Simulation summary

Within r²SCAN, TaNiPt (space group P2₁/m) is found to have an atomic volume of 14.7 A^3/atom. fcc iridium (space group Fm-3m) was studied in r²SCAN, where its atomic volume equals 14.2 A^3/atom. Experiment gives Ir (Fm-3m) a volume of 14.15 Å³/atom (diffraction). Li₂SrSnTe₄ (space group I-42m) was studied in r²SCAN+rVV10, where its net spin moment equals 0.00 μ_B/atom. Within r²SCAN, LiMgHf₃F₁₅ (space group Pm) (treated as non-magnetic) is found to have a calculated density of 4.39 g/cm3 and a cohesive energy Ec of 5.60 eV atom⁻¹. Within PBE, Cs₂AuSb (space group Fm-3m) is found to have a calculated density of 5.20 g/cm3, an E_compound − E_competing phases of 519 meV atom⁻¹, a cohesive energy Ec of 1.79 eV atom⁻¹ and a Fermi-level density of states of 1.17 per eV per atom. AgAlO2 (space group P63/mmc) was studied in r²SCAN+rVV10, under hydrostatic pressure, where its bulk modulus under hydrostatic pressure equals 177 GPa. CrF4 (space group Cc) was studied in r²SCAN+U, where its net spin moment equals 0.00 μ_B/atom. Ho₅O₅Br₃Cl₂ (space group P4/n) was studied in r²SCAN+rVV10, where its K0 equals 37 GPa. MgGe2F6 (space group C2/c) was studied in a learned potential, quasi-harmonic to first order, on a structure that the potential relaxed and DFT didn't, where its MLIP-predicted CLTE at T = 300 K, averaged over the three axes equals 24.2 ×10⁻⁶ K⁻¹, its average Grüneisen parameter at 300 K from a machine-learning potential equals 0.31 and its (∂P/∂T)_V at 300 K from a machine-learned interatomic potential equals 0.57 MPa/K. Ba₅Mn₆C₂P₆ (space group Cm) was studied in r²SCAN, where its maximum magnetic moment on an individual atom equals 3.70 μ_B, its magnetization equals 0.00 T, its absolute DOS spin polarization at EF equals 0.0 % and its energy advantage of parallel spin alignment over the best alternative arrangement equals -461 meV per magnetic atom. Within r²SCAN, InSiS₃ (space group R-3) (treated as non-magnetic) is found to have an E_form of -0.73 eV atom⁻¹. inverse weberite MnFeF₅·2H₂O was studied in r²SCAN+U, where its maximum magnetic moment on an individual atom equals 4.24 μ_B, its magnetization equals 0.00 T and its energy advantage of parallel spin alignment over the best alternative arrangement equals -64 meV per magnetic atom. As measured, it has a saturation moment per atom of 0.192 μB (powder, spontaneous moment, low temperature, magnetization). As measured, MnFeF5(H2O)2 (phase not stated) has an ordered moment of 4.93 μB (for Mn, 1.5 K, Mn2+, neutron powder diffraction). calcium carbonate (space group Pnma) was studied in PBE, where its net spin moment equals 0.00 μ_B/atom. La2ThSnS6 (space group P21/m) was studied in r²SCAN+rVV10, where its atomic volume equals 24.6 A^3/atom. Be₁₃Al (space group Fm-3c) was studied in r²SCAN+rVV10, where its calculated density equals 1.91 g/cm3, its E_compound − E_competing phases equals 113 meV atom⁻¹, its cohesive energy Ec equals 3.76 eV atom⁻¹ and its Fermi-level density of states equals 0.19 per eV per atom. Within PBE, matlockite-type barium fluoroiodide is found to have a calculated density of 5.16 g/cm3, an E_compound − E_competing phases of -36 meV atom⁻¹ and a cohesive energy Ec of 4.35 eV atom⁻¹. Experiment gives BaIF (P4/nmm) a density of 5.45 g/cm³ (Eu-doped). Ti₇Nb₉ (space group P-43m) was studied in r²SCAN, where its maximum magnetic moment on an individual atom equals 0.91 μ_B, its magnetization equals 0.31 T, its absolute DOS spin polarization at EF equals 20 % and its energy advantage of parallel spin alignment over the best alternative arrangement equals 42 meV per magnetic atom. sodium orthovanadate (space group Pmn2₁) (gap: HSE06) was studied in the Bethe-Salpeter equation (on r²SCAN's bands, from HSE06's gap), where its excitation energy of the lowest bright exciton (using the HSE06 band gap) equals 2.78 eV. Within r²SCAN, BaSrRu₂O₆ (space group I4/mmm) is found to have an atomic volume of 12.6 A^3/atom. Within HSE06, ThSn2Te4 (space group I-42d) is found to have a theoretical smallest direct band-gap energy Eg,dir of 1.21 eV. Within r²SCAN+U, rhombohedral BiAlO3 (space group R3c) is found to have a calculated density of 8.47 g/cm3 and an E_compound − E_competing phases of 53 meV atom⁻¹. When it is measured, the density is 8.201 g/cm³ (perovskite, from unit-cell volume). La₂IrO₆ (space group P-3) was studied in r²SCAN, where its calculated density equals 8.33 g/cm3, its E_compound − E_competing phases equals 5 meV atom⁻¹ and its cohesive energy Ec equals 6.03 eV atom⁻¹. W₂Ni₂BeB (space group Pmn2₁) was studied in r²SCAN, where its calculated density equals 13.22 g/cm3, its E_compound − E_competing phases equals 64 meV atom⁻¹, its cohesive energy Ec equals 6.16 eV atom⁻¹ and its Fermi-level density of states equals 0.46 per eV per atom. AgNO3 (space group P63/m) was studied in r²SCAN, where its atomic volume equals 12.7 A^3/atom. In the lab, AgNO3 (Pbca) shows a volume of 12.97 Å³/atom (diffraction).